Calculated properties

[DFT-PBEsol] Al3Cu2Ni2 (I4mm), (001) in-plane biaxial strain of +1.2%: calculated Eg = 0.00 eV
[SevenNet-0 (machine-learned potential)] zircon (ZrSiO4): Hill-averaged shear modulus GH = 90.50 GPa, Hill Young's modulus EH = 236.3 GPa, elastic tensor component C11 = 368.3 GPa, elastic tensor component C12 = 65.08 GPa, elastic tensor component C13 = 136.4 GPa, elastic tensor component C33 = 434.9 GPa; vs measured: shear modulus = 109 GPa (zircon, single crystal, 298 K, isotropic average, nonmetamict), Young's modulus = 195 GPa (zircon, ceramic, 298 K, monolithic, average of four samples, flexure load-deflection), C11 = 423.7 GPa (zircon, single crystal, nonmetamict), C12 = 75.3 GPa (zircon, 293 K, resonant ultrasound spectroscopy), C13 = 154.2 GPa (zircon, single crystal, 298 K), C33 = 490.8 GPa (single crystal, 295 K, adiabatic)
[PET-MAD-S 1.6 (machine-learned potential)] InS (Pm-3m): ΔHf = -0.24 eV atom⁻¹; vs measured: InS (Pnnm): formation enthalpy = -138.1 kJ/mol, or -0.7157 eV/atom (298.15 K)
[DFT-PBEsol] Cu2Mg2CsAs3 (Pmmm), external pressure of 0.5 GPa: mean atomic volume = 22.4 Å³ per atom
[r²SCAN+rVV10] AlFeSc2C (P4/mmm), external pressure of 12 GPa: DOS near EF (about ±0.2 eV) = 0.442 states/eV per atom
[DFT-r2SCAN] Al2Cr5C3 (R-3m): DOS near EF (about ±0.2 eV) = 0.804 states/eV per atom, spin polarization ratio near the Fermi energy = 62.48 %, largest local spin magnetic moment μ_spin = 2.078 Bohr magnetons
[DFT-PBEsol] SnCoLa5 (P4/mmm), -3.6% biaxial strain parallel to (001), zero out-of-plane strain: R(589 nm) = 63.79 %, n(589 nm) = 2.888, k at 589 nm = 4.097, n(193 nm) = 0.912, k at 193 nm = 2.149
[rMS-RPBEl] IrCe2Ge (P21/m), lattice fixed to that of La2IrGe: calculated Eg = 0.00 eV